Simulation summary

[PBEsol] cubic zinc sulfide, neutral vacant Zn site (Va_Zn), 32 atoms per supercell (remark: doubtful: the moment doesn't fit the electron count, so bands are partly filled on this k-mesh): net spin magnetic moment per cell = 0.879 μ_B, highest spin moment of any atom = 0.084 μ_B
[MEAM (force field)] MnFe₂Ni₃ in No. 47 (remark: without LO-TO splitting): top zone-centre optical mode = 267 cm⁻¹
[PET-OMAD-S (machine-learned potential)] ordered GaP₀.₅As₀.₅ in No. 31, (100) facet, film 5.9 angstroms in thickness: γ_surf = 0.7 J m⁻²
[SevenNet-l3i5+D3(BJ) (machine-learned potential)] ordered Zr₀.₅Ti₀.₅O₂ in No. 119: formation energy per atom = -3.2 eV atom⁻¹ [measured: Zr0.5Ti0.5O2 (Pbcn): formation enthalpy -3.4964 eV/atom (298 K)]
[PBE] InGa₂Al₃N₆ in No. 8, neutral vacant N site (Va_N) (site 6 of 6), 36 atoms per supercell (remark: doubtful: the moment doesn't fit the electron count, so bands are partly filled on this k-mesh): net spin magnetic moment per cell = 0.691 μ_B, highest spin moment of any atom = 0.042 μ_B
[PBEsol] BaSr₂Ti₃O₉ in No. 164 (remark: doubtful: it includes the strain energy of another functional's geometry): energy of mixing ΔE_mix (reference states: BaTiO₃ and SrTiO₃, both in space group Pm3̄m) = 4.079 meV atom⁻¹
[revTPSS] ordered Sc₀.₂₅Al₀.₇₅N in No. 221: calculated electronic band gap = 2.1 eV
[PBE+D3] Al3PAs2 in P3m1 (remark: doubtful: it includes the strain energy of another functional's geometry): formation energy per atom = -0.5 eV atom⁻¹
[PET-OMAD-S (machine-learned potential)] ordered BaI₀.₂₅Cl₁.₇₅ in No. 6: VRH shear modulus G = 11.89 GPa, Young's modulus E in the Hill approximation = 31.82 GPa, largest normal-mode wavenumber at the simulation cell's Brillouin-zone center = 197.1 cm⁻¹, energy of mixing ΔE_mix (reference states: BaCl₂ and BaI₂, both in space group Pnma) = 1.529 meV atom⁻¹, Poisson's ratio ν_H in the Hill approximation = 0.338, longitudinal acoustic velocity (polycrystalline average) = 3.358 km s⁻¹
[LDA] β-silicon nitride in No. 176, (0001) facet, film 5.8 angstroms in thickness: ionization energy = 6.5 eV
[PBE] HfTi₂Ta₂NbN₆ in No. 25: D_calc = 10.61 g/cc, mean nearest-neighbor separation = 2.171 Å, lattice parameter a = 3.106 Å, unit cell dimension b = 4.377 Å, cell length c = 9.362 Å, average nearest-neighbor distance around Nb (CN = 6) = 2.216 Å
[PET-OMat-S+D3(BJ) (machine-learned potential)] ordered In₀.₈Al₀.₂As in No. 119: bulk modulus K = 57 GPa
[r2SCAN] Cd₃SSe₂ in No. 119: lattice parameter a = 4.283 Å, cell length c = 18.13 Å, D_calc = 5.265 g/cc, mean nearest-neighbor separation = 2.607 Å, smallest interatomic separation = 2.565 Å
[PBEsol+D3(BJ)] LaLuO₂S in No. 156, Ca replacing La (Ca_La), biaxially strained by +1.5% in the ordered crystal's own (0001) plane, 1 out of 7: net spin magnetic moment per cell = 1 μ_B, highest spin moment of any atom = 0.199 μ_B
[PBE] BiSbSTe₂, isolated sheet: E_vac − E_CBM = 4.4 eV
[LDA] rock-salt BaO in Fm-3m, (001) surface, 16.8 Å film (remark: doubtful: it includes the strain energy of another functional's geometry): γ_surf = 0.5 J m⁻²
[LAK] Bi₂Sb₂Te₃Se₃, isolated sheet: E_vac − E_CBM = 4.6 eV
[PBE] ScIn₃Te₄ in No. 121, (100) facet, film 4.1 angstroms in thickness: ionization energy = 5.0 eV
[HSEsol] In₂GaAs₃ in No. 156, (112̄0) facet, film 4.2 angstroms in thickness: calculated electronic band gap = 2.2 eV
[LDA] Al₄Sb₂AsP in No. 111 (remark: doubtful: it includes the strain energy of another functional's geometry): energy of mixing ΔE_mix (reference states: Al₄Sb₃P and Al₄As₃P, both in space group P4̄3m) = 19.39 meV atom⁻¹
[LDA] β-gallium(II) sulfide, Cd replacing Ga (Cd_Ga), -2.25% biaxial strain in the (0001) plane, 1/16 doping (remark: doubtful): net spin magnetic moment per cell = 0.294 μ_B, highest spin moment of any atom = 0.027 μ_B
[PBE0@PBE] ordered In₀.₁₂₅Ga₀.₈₇₅Se, isolated sheet: E_vac − E_CBM = 3.2 eV
[optB86b-vdW] Si (silicon), substitutional As (As_Si), 1 of 32 replaced (remark: doubtful: it includes the strain energy of another functional's geometry): ΔE_sub = 0.5 eV
[PBEsol] B2Al2AsPSb2 in R3m: electron effective mass = 0.32 m_0
[MACE-MPA-0 (machine-learned potential)] K₂TeO₃ (potassium tellurite) in No. 147: V/N = 21 A^3/atom [measured: volume 20.11 Å³/atom (diffraction)]
[PBEsol] gray antimony (Sb), (0001) facet, film 14.7 angstroms in thickness: DOS near E_F (about ±0.2 eV) = 0.122 states/eV per atom
[PBE] SrInAl₂Sb in No. 156, (112̄0) facet, film 4.5 angstroms in thickness: E_vac − E_CBM = 3.4 eV
[revTPSS] TaVN₂ in No. 187, neutral vacant Ta site (Va_Ta), 36-atom supercell, referenced to the pure elements (remark: doubtful: it includes the strain energy of another functional's geometry): E_form = 3.5 eV
[LDA] ordered Sn₀.₇₅Si₀.₂₅C in No. 215 (remark: doubtful: it includes the strain energy of another functional's geometry): energy of mixing ΔE_mix (reference states: SiC and SnC, both in space group F4̄3m) = 60.14 meV atom⁻¹
[PBE] TaSiC₂ in No. 156, P replacing C (P_C) (site 4 of 6), 1 of 18 replaced: lattice parameter a = 3.238 Å, cell length c = 16.81 Å, ⟨d⟩ from the doped site to its 4 NNs = 2.323 Å, ΔV_atom/V_atom = 2.248 %
[PBEsol] alpha-cristobalite GeO2 in P41212, (001) surface, 7.2 Å film: ionization energy = 8.0 eV
[PET-OMAD-S (machine-learned potential)] ordered In₀.₅Al₀.₅N in No. 33, (100) facet, film 11.5 angstroms in thickness: γ_surf = 1.7 J m⁻²